First-principles data

1. Mo2CrRuN4 (P-3m1): BLYP volume 10.1 Å³ per atom
2. tetragonal W5MoNi2 (No. 115): HSE06 hybrid DFT formation energy 0.25 eV per atom
3. AuIn3Bi3 (I4mm): PET-OMAD-S (machine-learned potential) (remark: doubtful: it relaxed to a cell whose proportions differ from the given one's by over 8%) lowest optical phonon at the zone centre (negative if imaginary) -28.31 cm⁻¹
4. orthorhombic Ti3Sn, (001)-plane biaxial strain: -4.5%: r2SCAN meta-GGA longest distance from Ti to its first shell of neighbours 2.975 Å, strain normal to the (001) plane 2.901 %
5. tetragonal Au3VTe4 (No. 111): GGA-PBEsol density of states within about 0.2 eV of the Fermi level 0.355 states/eV per atom
6. cubic Fe (No. 225): rMS-RPBEl (remark: doubtful) volume 12.0 Å³ per atom [measured: volume 11.58 Å³/atom (diffraction)]
7. hexagonal YTa7O19 (No. 188), (0001)-plane biaxial strain: +1%: PET-OMAD-S+D3(BJ) (machine-learned potential) volume 12.3 Å³ per atom
8. tetragonal W3CoNi4 (No. 123), constrained to the Fe3CoNi4 lattice: OFR2 calculated band gap 0.00 eV
9. UCu2Si2 (P4/nmm): r2SCAN meta-GGA density of states within about 0.2 eV of the Fermi level 0.669 states/eV per atom, spin polarisation near the Fermi level 53.64 %, largest spin moment on one atom 2.421 μB [measured: UCu2Si2 (I4/mmm): ordered moment 2 μB (for U, neutron powder diffraction)]
10. Co6Fe3Al2In (Immm), -2.25% uniaxial strain along [100]: r2SCAN meta-GGA volume 11.8 Å³ per atom
11. orthorhombic Co2PtCu4 (No. 44): SevenNet-l3i5 (machine-learned potential) lowest optical phonon at the zone centre (negative if imaginary) 51.52 cm⁻¹
12. tetragonal Sr3ZnS4 (No. 123): mBEEF hole mass (harmonic mean over directions) 0.935 m_e